Computed values

- Si2CGe [P3m1], +2.4% uniaxial strain along [11-20]: GFN1-xTB (tight binding) volume 16.8 Å³ per atom
- zinc-blende SiGe [F-43m], +1.5% biaxial strain in the (001) plane: PBEsol volume 21.9 Å³ per atom
- lithium magnesium manganese oxide Li2MgMn3O8 [R-3m]: PBE+U volume 10.3 Å³ per atom
- intermetallic Pt2In3Ga [P-4m2], +1% uniaxial strain along [100]: PBE volume 21.5 Å³ per atom
- intermetallic RbAu [Pm-3m]: r2SCAN volume 34.4 Å³ per atom; vs lab value: volume 34.64 Å³/atom (diffraction)
- intermetallic RuCuAl [F-43m], +1.5% biaxial strain in the (111) plane: RPBE volume 15.6 Å³ per atom
- zirconium titanium carbide Zr2TiC3 [P-3m1]: PET-MAD-S 1.6 (machine-learned potential) volume 12.2 Å³ per atom
- copper zinc gallium selenide CuZn2GaSe4 [R3m], +2% biaxial strain in the (0001) plane: LDA volume 22.3 Å³ per atom
- Zn6S5Se [P3m1], -2% biaxial strain in the (0001) plane: Stillinger-Weber (force field) volume 19.9 Å³ per atom
- α-Ga2O3 [R-3c], +2% uniaxial strain along [0001]: PBEsol volume 9.8 Å³ per atom; vs lab value: unstrained Ga2O3 (C2/m): volume 10.44 Å³/atom (273 K, diffraction)
- manganese niobium arsenide MnNbAs2 [P-3m1], -2% biaxial strain in the (0001) plane: PBEsol volume 15.5 Å³ per atom
- bismuth ruthenium scandium oxide Bi2RuScO6 [R3]: PBEsol volume 12.7 Å³ per atom
- silver copper nitride AgCuN [P63/mmc]: PBE+D3(BJ) volume 12.8 Å³ per atom
- hexagonal MnNiGe [P63/mmc]: MACE-MPA-0 (machine-learned potential) volume 13.0 Å³ per atom
- lead zirconium titanium oxide Pb2ZrTiO6 [R3m], -1% biaxial strain in the (0001) plane: MACE-MPA-0+D3(BJ) (machine-learned potential) volume 13.5 Å³ per atom
- mercury manganese sulfide HgMnS2 [P3m1]: PBE (remark: not the ground state) volume 24.4 Å³ per atom